Computed values

With SevenNet-l3i5 (machine-learned potential), we obtain for MgHg2Zn2O5 [R3m] (remark: without LO-TO splitting) a highest optical phonon frequency at Γ of 543 cm^-1.
Calculations on MgCd2SeSTe [Cm] with HSE (remark: without LO-TO splitting) yield a highest optical phonon frequency at Γ of 330 cm^-1.
Calculations on Ge2SSeTe2 [P3m1] with r2SCAN+rVV10 (remark: without LO-TO splitting) yield a highest optical phonon frequency at Γ of 316 cm^-1.
Calculations on Ir5Ni [P4/mmm] with SevenNet-0 (machine-learned potential) (remark: without LO-TO splitting) yield a highest optical phonon frequency at Γ of 164 cm^-1.
With GGA-PBEsol, we obtain for In3AlSbAs3 [Pmm2] (remark: without LO-TO splitting) a highest optical phonon frequency at Γ of 322 cm^-1.
Calculations on Zr2Nb5 [R-3m] with SevenNet-l3i5 (machine-learned potential) (remark: doubtful: it relaxed to a cell whose proportions differ from the given one's by over 8%; without LO-TO splitting) yield a highest optical phonon frequency at Γ of 230 cm^-1.
Calculations on Ge4As7N [R3] with GGA-PBEsol (remark: without LO-TO splitting) yield a highest optical phonon frequency at Γ of 481 cm^-1.
Calculations on CdTl4P4S [R3m] (lattice fixed to that of CdIn4P4S) with GGA-PBEsol (remark: without LO-TO splitting) yield a highest optical phonon frequency at Γ of 328 cm^-1.
With r²SCAN, we obtain for Na2AgP [Cmcm] (remark: without LO-TO splitting) a highest optical phonon frequency at Γ of 317 cm^-1.
Calculations on Fe7Ga [I4/mmm] with GGA-PBEsol (remark: without LO-TO splitting) yield a highest optical phonon frequency at Γ of 301 cm^-1.
With GGA-PBEsol, we obtain for BaRhAu2 [R-3m] (remark: without LO-TO splitting) a highest optical phonon frequency at Γ of 190 cm^-1.
Calculations on MgSnPAs [R3m] with GGA-PBEsol (remark: without LO-TO splitting) yield a highest optical phonon frequency at Γ of 380 cm^-1.
In the lab, Si0.5Ge0.5 (diamond-type random alloy, Fd-3m) shows a highest zone-centre phonon of 490 cm⁻¹ (film, 300 K, Raman scattering). With GFN1-xTB (tight binding), we obtain for SiGe [Imm2] ((001)-plane biaxial strain: -0.8%) (remark: without LO-TO splitting) a highest optical phonon frequency at Γ of 388 cm^-1.
Calculations on LaAlPAs [R3m] (lattice fixed to that of TlAlPAs) with r²SCAN (remark: without LO-TO splitting) yield a highest optical phonon frequency at Γ of 500 cm^-1.
Calculations on Sr2NiCu [Amm2] with HSE (remark: without LO-TO splitting) yield a highest optical phonon frequency at Γ of 169 cm^-1.
With PET-OMat-S (machine-learned potential), we obtain for Ta6GeSi2 [P-62m] (remark: without LO-TO splitting) a highest optical phonon frequency at Γ of 370 cm^-1.
Calculations on cotunnite (PbCl2) [Pnma] (at 8 GPa) with PET-OMAD-S (machine-learned potential) (remark: without LO-TO splitting) yield a highest optical phonon frequency at Γ of 255 cm^-1.
When Ba2NiTeO6 (R-3m) is measured, the highest zone-centre phonon is 750.7 cm⁻¹ (powder, Raman at ambient conditions). Calculations on Ba2NiTeO6 [Fm-3m] with SevenNet-l3i5 (machine-learned potential) (remark: not the ground state; without LO-TO splitting) yield a highest optical phonon frequency at Γ of 679 cm^-1.
With GGA-PBEsol, we obtain for KNbTe2 [P6_3/mmc] (remark: without LO-TO splitting) a highest optical phonon frequency at Γ of 264 cm^-1.
With GAM, we obtain for Co2AlGe [P4/mmm] (remark: without LO-TO splitting) a highest optical phonon frequency at Γ of 378 cm^-1.
Calculations on 1T-HfTe2 (under 1 GPa pressure) with rev-vdW-DF2 (remark: without LO-TO splitting) yield a highest optical phonon frequency at Γ of 184 cm^-1.
With HISS, we obtain for Hf3Sn [Pm-3m] (lattice fixed to that of Ti3Sn) (remark: without LO-TO splitting) a highest optical phonon frequency at Γ of 224 cm^-1.
With r2SCAN+D3(BJ), we obtain for N3SO2F [Cc] (remark: without LO-TO splitting) a highest optical phonon frequency at Γ of 2276 cm^-1.
Calculations on HfZrO4 [P21/m] with PET-OMAD-S (machine-learned potential) (remark: without LO-TO splitting) yield a highest optical phonon frequency at Γ of 685 cm^-1.